Computed values

## S$_2$W [P6$_3$/mmc, No. 194], -1.2% [11$\bar{2}$0] uniaxial strain
optB86b-vdW results
calculated smallest direct gap: 1.900 eV
observed: unstrained S2W (P63/mmc): smallest direct gap = 1.97 eV (spectroscopic ellipsometry)

## Cd$_3$SeTe$_2$ [P3m1, No. 156]
GW (G₀W₀@LDA) results
calculated smallest direct gap: 0.953 eV

## ordered Ge$_{0.9}$Si$_{0.1}$ [R3m, No. 160], (0001) in-plane biaxial strain of -1%
PBE0 results
remark: doubtful: the k-mesh, or the interpolation on it, may be too coarse
calculated smallest direct gap: 1.631 eV

## S$_4$SnTi [P$\bar{3}$m1, No. 164]
HSEsol results
calculated smallest direct gap: 1.286 eV

## ordered W$_{0.5}$Mo$_{0.5}$S$_{0.5}$Se$_{1.5}$ [Cm, No. 8], +1.8% shear, axes [010] and [100]
HSE06@PBE results
remark: doubtful: the k-points may have missed a band edge, or a crossing of bands
calculated smallest direct gap: 1.790 eV

## ordered LuTa$_{0.5}$Nb$_{0.5}$O$_4$ [P2, No. 3], -2.25% [100] uniaxial strain
LDA results
calculated smallest direct gap: 3.826 eV

## Ga$_3$NP$_2$ [Cc, No. 9], +3% [100] uniaxial strain
HSE06@PBE results
calculated smallest direct gap: 1.748 eV

## CdZrO2Br2 [P4mm], at 1 GPa
HSE06@PBE results
calculated smallest direct gap: 2.938 eV

## MgCdO2 [P3m1], on the lattice of MgZnO2
WC results
calculated smallest direct gap: 0.876 eV

## Cd2SeSO8 [Amm2], -0.8% biaxial strain in the (001) plane
PBE results
calculated smallest direct gap: 2.301 eV

## AlIn$_2$N$_3$ [P$\bar{3}$m1, No. 164], at 2 GPa
HSE06@PBE results
calculated smallest direct gap: 2.019 eV

## GaO$_3$Sc [R32, No. 155], with the lattice vectors of InGaO$_3$
PBE results
calculated smallest direct gap: 3.135 eV

## SSb$_2$Te$_2$, 2D slab
PBE0@PBE results
calculated smallest direct gap: 1.822 eV

## NiO$_4$Pt [C2/m, No. 12]
PBE+D3(BJ) results
calculated smallest direct gap: 0.469 eV

## ordered In$_{1.5}$Ga$_{0.5}$S$_3$ [R3, No. 146]
GW (G₀W₀@PBEsol) results
calculated smallest direct gap: 0.887 eV

## double perovskite Cl$_6$Cs$_2$NaY
PBE0@PBE results
calculated smallest direct gap: 7.433 eV